Calculated properties

Sr2HfPbO6 (space group P4/m, no. 83)
functional: LDA
remark: doubtful: it includes the strain energy of another functional's geometry
enthalpy of formation: -2.84 eV per atom

AgGaSSe (space group P1, no. 1), P1 chemical order, 67% hetero-pairs
functional: PBE
calculated energy band gap: 0.51 eV
measured: AgGaSSe (alloy, I-42d): band gap = 2.33 eV (nanostructure, UV-vis absorption edge extrapolation)

CoAl (cobalt aluminide) (space group R-3m, no. 166), collinear AFM, moments changing sign from one (10-11) plane to the next
functional: PBE
magnetization M: 0.00 μB per atom

Zr2HfSiO8 (space group Cmmm, no. 65)
functional: LAK
remark: doubtful: it includes the strain energy of another functional's geometry
enthalpy of formation: -3.46 eV per atom

Ti2PtPdSi2 (space group Pmn2_1, no. 31), +1% (100) biaxial strain
functional: r2SCAN
cell volume per atom: 14.9 Å3/atom

TiMoN2 (space group P-6m2, no. 187), -1% (10-10) biaxial strain
functional: PET-OMat-S (machine-learned potential)
cell volume per atom: 9.8 Å3/atom

La2ScLuO6 (space group Pm, no. 6), uniaxial [001] strain of +0.5%
functional: PBE
ΔE vs. the undeformed cell: 0.106 meV/atom
σ (uniaxial, tension positive): 0.591 GPa

Pt4AgAuIn2 (space group P4/mmm, no. 123)
functional: PET-OMat-S (machine-learned potential)
incompressibility: 158 GPa

WReO6 (space group P4/mmm, no. 123), +0.75% (001) biaxial strain
functional: PBE
out-of-plane strain normal to (001): -0.110 %

MoSeS (space group P-3m1), -1.5% uniaxial strain along [11-20], other dimensions held
functional: GFN1-xTB (tight binding)
remark: doubtful: it relaxed to a cell whose proportions differ from the given one's by over 8%
ΔE vs. the undeformed cell: 1.900 meV/atom
σ (uniaxial, tension positive): -2.174 GPa

MgRuPBi (space group R3m, no. 160)
functional: SevenNet-0 (machine-learned potential)
cell volume per atom: 22.5 Å3/atom

rutile FeF2 (space group P42/mnm), +2.25% shear strain between [110] and [001]
functional: r²SCAN+rVV10
remark: doubtful: it includes the strain energy of another functional's geometry
ΔE vs. the undeformed cell: 0.641 meV/atom

α-quartz silica, +1.2% (0001) biaxial strain
functional: PBEsol
static relative permittivity: 4.6
measured: unstrained SiO2 (quartz, P3121): static permittivity = 4.3 (static)

TaWCSi (space group R3m, no. 160), +1% (0001) biaxial strain
functional: PET-MAD-S 1.6 (machine-learned potential)
cell volume per atom: 13.5 Å3/atom

Fe4Ni (space group C2/m, no. 12), -1.5% (100) biaxial strain
functional: PBE
calculated energy band gap: 0.00 eV

AlB2-type NbB2 (space group P6/mmm), -1% uniaxial strain along [0001]
functional: r2SCAN
cell volume per atom: 9.2 Å3/atom

KBiHf2O6 (space group Amm2, no. 38)
functional: HSE06@PBE
calculated direct gap E_g,dir: 5.410 eV

Ruddlesden-Popper barium orthostannate (space group I4/mmm, no. 139)
functional: optB88-vdW
cell volume per atom: 17.2 Å3/atom
measured: volume = 16.17 Å³/atom (diffraction)

PbZrBr6, sheet
functional: HSE06@PBE
E_vac − E_CBM: 3.53 eV

ordered LiTa0.5Nb0.5O3 (space group R3, no. 146)
functional: PBE
remark: doubtful
electron effective mass: 1.41 mₑ

ordered Sc0.25In0.25Al0.5N (space group P3m1, no. 156)
functional: PET-OMAD-S (machine-learned potential)
enthalpy of formation: -1.10 eV per atom

α-rhombohedral boron, uniaxial [1-100] strain of +1.5%
functional: PBEsol
calculated direct gap E_g,dir: 1.791 eV
measured: B (amorphous): smallest direct gap = 1.38 eV (film, from spectral dependence of imaginary permittivity, optical constants)

BaCa2Bi2 (space group Cmc2_1, no. 36)
functional: PBEsol
enthalpy of formation: -0.94 eV per atom

Sn4S5Se3, sheet, +1.2% biaxial strain in its plane
functional: WC
calculated direct gap E_g,dir: 1.061 eV

hexagonal diamond silicon (space group P6_3/mmc, no. 194), -2.25% (0001) biaxial strain
functional: revPBE
min. optical phonon freq. at Γ (imag. as negative): 105.8 cm-1

ordered PtRuGe0.5Si1.5 (space group Pm, no. 6), -3% (001) biaxial strain
functional: PBEsol
density of states within about 0.2 eV of the Fermi energy: 0.091 states/eV per atom
ΔE vs. the undeformed cell: 26.94 meV/atom
average of the two in-plane principal stresses (tension taken as positive): -10.56 GPa

ScInO3 (space group R3c, no. 161)
functional: PBE0
calculated direct gap E_g,dir: 4.918 eV

ordered Cs1.5Rb0.5LiInI6 (space group R3m, no. 160)
functional: PET-MAD-S 1.6 (machine-learned potential)
min. optical phonon freq. at Γ (imag. as negative): 16.54 cm-1

Au2NiAg (space group F-43m, no. 216), at the lattice parameters of Cu2NiAg
functional: r2SCAN
calculated energy band gap: 0.00 eV

CuPt-ordered InP0.5As0.5
functional: PBEsol+D3
remark: doubtful: it includes the strain energy of another functional's geometry
energy relative to the P3m1 ordering with 17% unlike pairs: 0.616 meV/atom

Cs2Rb2Cl3Br (space group P4mm), -0.8% biaxial strain in the (100) plane
functional: PBE
ΔE vs. the undeformed cell: 0.380 meV/atom
average of the two in-plane principal stresses (tension taken as positive): -0.216 GPa

Ag2O3 (silver(III) oxide) (space group Fdd2, no. 43), uniaxial [001] strain of -1%
functional: PET-MAD-S 1.6 (machine-learned potential)
cell volume per atom: 12.3 Å3/atom
measured: unstrained Ag2O3 (Fdd2): volume = 12.36 Å³/atom (diffraction)